Computed values

compound	symmetry	case	method	remark	result	experiment
NiCuN	P4/nmm	at 12 GPa	HSE06	doubtful: it relaxed to a cell whose proportions differ from the given one's by over 8%	density of states within about 0.2 eV of the Fermi energy 0.267 states/eV per atom	-
hafnium zirconium molybdenum telluride (HfZrMoTe6)	P3m1, trigonal	-	HSE06	doubtful: the run may have ended in a false, metastable or unconverged electronic or spin state	density of states within about 0.2 eV of the Fermi energy 0.227 states/eV per atom	-
CuMnAs	P4/nmm	-3% biaxial strain in the (001) plane	HSE12	not the ground state; doubtful: it relaxed to a cell whose proportions differ from the given one's by over 8%	density of states within about 0.2 eV of the Fermi energy 0.134 states/eV per atom; spin polarization P close to the Fermi level -7.92 %; largest on-site spin moment 4.580 Bohr magnetons; E_strained − E_unstrained 12.45 meV per atom; average of the two in-plane principal stresses (tension taken as positive) -4.269 GPa	CuMnAs (tetragonal Cu2Sb type, P4/nmm): ordered moment = 3.6 μB (film, for Mn, 300 K, neutron diffraction)
ordered NiGa0.5Al0.5	P4/mmm, tetragonal	-	WC	-	density of states within about 0.2 eV of the Fermi energy 0.407 states/eV per atom; avg. Fermi velocity vF 6.967 10⁵ m/s	-
TaVGe	P4/nmm	-	HSE06	-	density of states within about 0.2 eV of the Fermi energy 0.435 states/eV per atom	-
TiW2TaSi4	Pmm2	-	PBEsol	doubtful	density of states within about 0.2 eV of the Fermi energy 0.395 states/eV per atom	-
TaPd intermetallic	P4/nmm, tetragonal	+3% biaxial strain in the (001) plane	LDA	-	density of states within about 0.2 eV of the Fermi energy 0.619 states/eV per atom; avg. Fermi velocity vF 4.068 10⁵ m/s	-
In3AlN3As	Pm, monoclinic	-	HSE06	-	density of states within about 0.2 eV of the Fermi energy 0.068 states/eV per atom	-
Ca2NiPd intermetallic	Fm-3m, cubic	-	HSE06	doubtful: a missing or small moment may come from starting with too little spin, or none	density of states within about 0.2 eV of the Fermi energy 0.344 states/eV per atom; avg. Fermi velocity vF 6.029 10⁵ m/s	-
MgZrIrCo	F-43m	-	r2SCAN	-	density of states within about 0.2 eV of the Fermi energy 0.264 states/eV per atom; avg. Fermi velocity vF 3.363 10⁵ m/s	-
Ir2Cu3Al3 intermetallic	P-62m, hexagonal	-	HSE06	-	density of states within about 0.2 eV of the Fermi energy 0.209 states/eV per atom	-
ScNi5 intermetallic	F-43m, cubic	+0.8% biaxial strain in the (111) plane	MVS	-	density of states within about 0.2 eV of the Fermi energy 1.368 states/eV per atom	-
hafnium niobium titanium carbide (HfNbTi2C4)	Cmmm, orthorhombic	-	PBEsol	-	density of states within about 0.2 eV of the Fermi energy 0.255 states/eV per atom; VRH shear modulus G 200.7 GPa; Young's modulus E in the Hill approximation 484.1 GPa; Poisson's ratio (Voigt–Reuss–Hill average) 0.206; longitudinal acoustic velocity (polycrystalline average) 8.246 km/s; polycrystalline transverse sound velocity 5.017 km/s	-
hafnium titanium oxide (HfTi2O)	Cmmm, orthorhombic	-	LDA	-	density of states within about 0.2 eV of the Fermi energy 0.505 states/eV per atom; avg. Fermi velocity vF 3.433 10⁵ m/s	-
GeSnS3Te	P3m1	-1.5% biaxial strain in the (0001) plane	r2SCAN+rVV10	-	density of states within about 0.2 eV of the Fermi energy 0.316 states/eV per atom	-
LuPd2Sn intermetallic	Fm-3m, cubic	+2.25% shear strain between [001] and [110]	HSE06	-	density of states within about 0.2 eV of the Fermi energy 0.341 states/eV per atom; avg. Fermi velocity vF 7.303 10⁵ m/s; E_strained − E_unstrained 0.818 meV per atom; τ_shear 0.826 GPa	-
hafnium ruthenium antimonide (HfRu2Sb)	P4/mmm, tetragonal	-	HSE06	-	density of states within about 0.2 eV of the Fermi energy 0.256 states/eV per atom; avg. Fermi velocity vF 5.710 10⁵ m/s	-
VMoNbS6	Cm	-	LDA	-	density of states within about 0.2 eV of the Fermi energy 0.429 states/eV per atom	-
YZnGa intermetallic	P6_3mc, hexagonal	-	LDA	-	density of states within about 0.2 eV of the Fermi energy 0.162 states/eV per atom	-
NiAs-type iron telluride	-	-	PBEsol	-	density of states within about 0.2 eV of the Fermi energy 0.850 states/eV per atom; avg. Fermi velocity vF 3.358 10⁵ m/s; spin polarization P close to the Fermi level -6.87 %; largest on-site spin moment 1.513 Bohr magnetons	FeTe (P4/nmm): ordered moment = 2 μB (for Fe, approximate value, slight excess Fe, neutron diffraction)
Ta2W5 intermetallic	R-3m, rhombohedral	-	HSE06	-	density of states within about 0.2 eV of the Fermi energy 0.308 states/eV per atom	-
LaRu2GeAs	I4mm, tetragonal	-	optB86b-vdW	-	density of states within about 0.2 eV of the Fermi energy 0.460 states/eV per atom	-
Bi2Pd intermetallic	I4/mmm, tetragonal	-	LAK	-	density of states within about 0.2 eV of the Fermi energy 0.474 states/eV per atom; avg. Fermi velocity vF 7.618 10⁵ m/s	-
Ti2SiO	R3m	-	r2SCAN+D3(BJ)	-	density of states within about 0.2 eV of the Fermi energy 0.621 states/eV per atom; avg. Fermi velocity vF 2.565 10⁵ m/s	-